Computed values

* molybdenum ditelluride (MoTe2), two-dimensional crystal: r²SCAN mean in-plane Young's modulus of the sheet 82.15 N/m
* rhombohedral hafnium zirconium titanium sulfide (HfZrTiS6) (No. 146): LDA volume 19.7 Å³ per atom
* SiHfCN (P4/mmm): PBE elastic constant C13 119.6 GPa, elastic constant C33 447.2 GPa, elastic constant C44 75.92 GPa, Poisson's ratio (Hill average) 0.260, longitudinal speed of sound in a polycrystal 6.338 km/s, transverse speed of sound in a polycrystal 3.609 km/s
* orthorhombic Pt-Zn compound Pt3Zn5 (No. 25): PBE density of states within about 0.2 eV of the Fermi level 0.329 states/eV per atom
* chalcopyrite MgSiN2 (I-42d): HSE06@PBE calculated band gap 4.79 eV; vs expt.: MgSiN2 (wurtzite-type superstructure, orthorhombic, Pna21): band gap 5.6 eV (powder, X-ray absorption and emission spectroscopy)
* monoclinic indium gallium aluminum arsenide (InGa2Al3As6) (No. 8), (001)-plane biaxial strain: -0.5%: PBEsol longest distance from Ga to its first shell of neighbours 2.488 Å, strain normal to the (001) plane 0.277 %
* CoAgNi (P3m1), -2.25% uniaxial strain along [0001]: rev-vdW-DF2 (remark: doubtful) volume 12.8 Å³ per atom
* InGaN2 (P3m1), -1.5% biaxial strain in the (0001) plane: GW (G0W0 from PBE) calculated band gap 1.09 eV; vs expt.: In0.5Ga0.5N (alloy, wurtzite, P63mc): band gap 1.75 eV (film, 295 K, optical absorption)
* orthorhombic Al-Cu compound AlCu (No. 59), (010)-plane biaxial strain: +3.6%: EAM (force field) (remark: doubtful: it relaxed to a cell whose proportions differ from the given one's by over 8%; without LO-TO splitting) highest zone-center phonon 273 cm⁻¹
* wurtzite aluminum phosphide (No. 186): PBE volume 20.9 Å³ per atom
* rhombohedral Ca-Zr-Pd-Bi compound CaZrPd4Bi2 (No. 166), (0001)-plane biaxial strain: +1%: PBEsol lattice constant a 4.816 Å, lattice constant c 23.75 Å, density 10.18 g/cm³, mean distance to the nearest neighbour 2.774 Å, shortest distance from Bi to its first shell of neighbours 2.792 Å, longest distance from Bi to its first shell of neighbours 3.466 Å
* GeMo3C3Sn (P3m1), at 10 GPa: PET-OMat-S (machine-learned potential) volume 14.6 Å³ per atom